Calculated properties

Task: estimate the PBEsol result for BaZn2Bi2 (space group No. 139) (uniaxially strained by +1.5% along [110]).
Answer: cell volume per atom 27 A^3/atom

Task: estimate the PET-OMAD-S (machine-learned potential) result for W7Co6 (space group No. 166) (+1.2% (10-10) biaxial strain).
Answer: cell volume per atom 13 A^3/atom

Task: estimate the r²SCAN result for NpS (space group No. 221).
Answer: cell volume per atom 21 A^3/atom

Q: What does vdW-DF3-opt1 give for Hf2N2Se (space group No. 71)?
A: The cell volume per atom is 17 A^3/atom.

Q: What does SG4 give for Ag3AlB8 (space group No. 191)?
A: The cell volume per atom is 10 A^3/atom.

Task: estimate the r²SCAN result for Mg4Ta2Pd3Pt3 (space group No. 123).
Answer: cell volume per atom 16 A^3/atom

Task: estimate the HSE06 result for Hf4FeZn (space group No. 123).
Answer: cell volume per atom 19 A^3/atom

Q: What does MACE-MPA-0 (machine-learned potential) give for FeSi2 (space group No. 139)?
A: The cell volume per atom is 11 A^3/atom.
Measurements on FeSi2 (P4/mmm) find a volume of 12.47 Å³/atom (diffraction).

Q: What does MACE-MPA-0 (machine-learned potential) give for SnGeSeTe (space group No. 160) (-2% (10-10) biaxial strain)?
A: The cell volume per atom is 28 A^3/atom.

Task: estimate the rev-vdW-DF2 result for TiSn2Pt2Se10 (space group No. 12) (under 1.5 GPa).
Answer: cell volume per atom 23 A^3/atom

Q: What does LDA give for Ag2HgBr2I2 (space group P1)?
A: The cell volume per atom is 31 A^3/atom.

Task: estimate the SevenNet-0 (machine-learned potential) result for PbZnTe2 (space group No. 166) (under 1 GPa).
Answer: cell volume per atom 29 A^3/atom